Simulation summary

[SevenNet-0 (machine-learned potential)] Zr3B4 (Immm): volume = 12.3 Å³ per atom
[EAM (force field)] Ta4TiWMo10 (Cmmm): volume = 16.3 Å³ per atom
[DFT-LDA] BeHg3Te4 (Amm2): volume = 30.3 Å³ per atom
[r²SCAN] Pd2AuZn (Fm-3m): volume = 15.3 Å³ per atom
[Stillinger-Weber (force field)] Cd5Hg7S10Se2 (Pm): volume = 25.5 Å³ per atom
[PET-MAD-S 1.6 (machine-learned potential)] Ba2ThAg2Se5 (C2/m): volume = 29.2 Å³ per atom
[r²SCAN] CsKNa2Se2 (P4mm): volume = 31.6 Å³ per atom
[r²SCAN] Rh2NiPtGe2 (P-4m2): volume = 15.1 Å³ per atom
[PET-OMat-S (machine-learned potential)] La2RuCo3 (P63/mmc): volume = 17.0 Å³ per atom
[r²SCAN] La2BiTe (I41/amd): volume = 35.6 Å³ per atom
[HSE] TlO3Br (R3m): volume = 19.3 Å³ per atom
[HSE] AgZn2GaTe4 (Pm): volume = 30.3 Å³ per atom
[SevenNet-l3i5 (machine-learned potential)] Hf2WSi2 (P4/mbm): volume = 16.8 Å³ per atom
[PET-MAD-S 1.6 (machine-learned potential)] Ta2NbB4 (P1): volume = 10.4 Å³ per atom
[HSE] Nb4NiPt (P2/m): volume = 16.0 Å³ per atom
[r²SCAN] MgCd2S2Te (Cm): volume = 27.6 Å³ per atom
[SevenNet-0 (machine-learned potential)] Ac4Cd4AsP3O4 (I4mm): volume = 21.7 Å³ per atom
[GGA-PBEsol] Y2AlIr3 (R-3m): volume = 17.5 Å³ per atom
[MEAM (force field)] Mg2Y3 (P4/mmm): volume = 27.9 Å³ per atom
[PET-OMAD-S (machine-learned potential)] Sc6RuTeSe (P-6): volume = 20.3 Å³ per atom
[PET-MAD-S 1.6 (machine-learned potential)] Ba2CaF6 (Immm): volume = 17.5 Å³ per atom
[GGA-PBEsol] Y5ScRh3Pd3 (Imm2): volume = 19.5 Å³ per atom
[r²SCAN] W2Ru5Cu (Amm2): volume = 13.8 Å³ per atom
[r²SCAN] RbErO2 (R-3m): volume = 16.8 Å³ per atom [measured: volume 16.66 Å³/atom (diffraction)]
[GGA-PBEsol] La2Si2O7 (lanthanum pyrosilicate) (P43212): volume = 13.7 Å³ per atom [measured: La2Si2O7 (P-1): volume 13.17 Å³/atom (diffraction)]
[HSE] K2RuBr6 (C2/m): volume = 32.3 Å³ per atom
[GGA-PBEsol] WVO4 (P-421m): volume = 10.3 Å³ per atom
[GGA-PBEsol] YPdAuZn5 (C2/m): volume = 16.8 Å³ per atom
[GGA-PBEsol] In2GaP2Sb (I-4m2): volume = 26.2 Å³ per atom
[PET-OMat-S (machine-learned potential)] HfTi3V2Si4Ge2 (Pmm2): volume = 15.1 Å³ per atom
[GGA-PBEsol] Ta2NiGe (P21/m): volume = 15.1 Å³ per atom
[r²SCAN] CdZn2O3 (Fmmm): volume = 11.1 Å³ per atom